Calculated properties

compound & symmetry & case & theory & remark & result & experiment \\
\hline
tetragonal Ti2CoCu & P4/mmm & - & PET-OMat-S (machine-learned potential) & - & mean atomic volume 13.8 Å³/atom & - \\
tetragonal Na2SnCl6 (sodium hexachlorostannate) & P4/mnc & - & DFT-PBE & - & average electron effective mass 0.74 m0 & - \\
monoclinic Ge3Sn3N8 & Pm & - & DFT-PBEsol & - & calculated lowest direct band-gap energy E_dir 0.702 eV & - \\
tetragonal AsF5 (arsenic pentafluoride) & I4/m & ε_biax = +1% in the (001) plane & GW (G0W0 from PBE) & - & calculated lowest direct band-gap energy E_dir 7.905 eV & - \\
Ti4CN3 & R-3m & -4.5% biaxial strain in the (0001) plane, other dimensions held & DFT-PBE & - & nearest-neighbor distance averaged over all atoms 2.064 Å; smallest first-neighbour distance of nitrogen 2.060 Å; distance from nitrogen to the furthest atom in its first coordination sphere 2.091 Å & - \\
pyrite-type ZnSe2 & Pa-3 & - & PET-MAD-S 1.6 (machine-learned potential) & - & mean atomic volume 20.8 Å³/atom & - \\
orthorhombic TiSn3O8 & Immm & under uniaxial strain of -4.5% in the [100] direction & DFT-PBE & - & lowest zone-centre optic mode frequency (negative when imaginary) 98.51 cm-1 & - \\
WP2 & I4/mmm & on the lattice of WAs2 & PBE+D3(BJ) & doubtful: it relaxed to a cell whose proportions differ from the given one's by over 8% & density of states within about 0.2 eV of the Fermi energy 0.672 states/eV per atom; Fermi velocity averaged over the Fermi surface 5.127 10⁵ m/s & - \\
tetragonal Zn4S2TeSe & P-4m2 & - & DFT-PBEsol & - & formation energy -0.63 eV per atom & - \\
tetragonal HgVF4 & I4_1md & - & PBE+U & - & maximum local spin moment 1.940 Bohr magnetons & - \\
BiSi2NbO8 & I-4m2 & +2.25% uniaxial strain along [001] & DFT-PBEsol & - & calculated E_g 0.84 eV & - \\
Pd (palladium) & - & - & DFT (r2SCAN) & - & density of states within about 0.2 eV of the Fermi energy 2.062 states/eV per atom; Fermi velocity averaged over the Fermi surface 2.885 10⁵ m/s; G_Hill 42.02 GPa; VRH Young's modulus 117.2 GPa; c11 215.2 GPa; c12 169.3 GPa & shear modulus 43.44 GPa (fcc (A1)), Young's modulus 117 GPa (fcc), C11 227.1 GPa (cubic, single crystal), C12 176.1 GPa (0 K, low-temperature limit) \\
trigonal Al2B4N5As & P3m1 & - & MACE-MPA-0 (machine-learned potential) & doubtful: it includes the strain energy of another functional's geometry & formation energy -0.65 eV per atom & - \\
monoclinic Sc3GaN4 & C2/m & - & PBE0 & - & calculated lowest direct band-gap energy E_dir 3.092 eV & - \\
trigonal In2GaBN4 & P3m1 & - & MACE-MPA-0 (machine-learned potential) & - & mean atomic volume 12.3 Å³/atom & - \\
trigonal BaSr2Ti3O9 & P-3m1 & - & hybrid DFT (HSE06) & - & calculated E_g 3.24 eV & - \\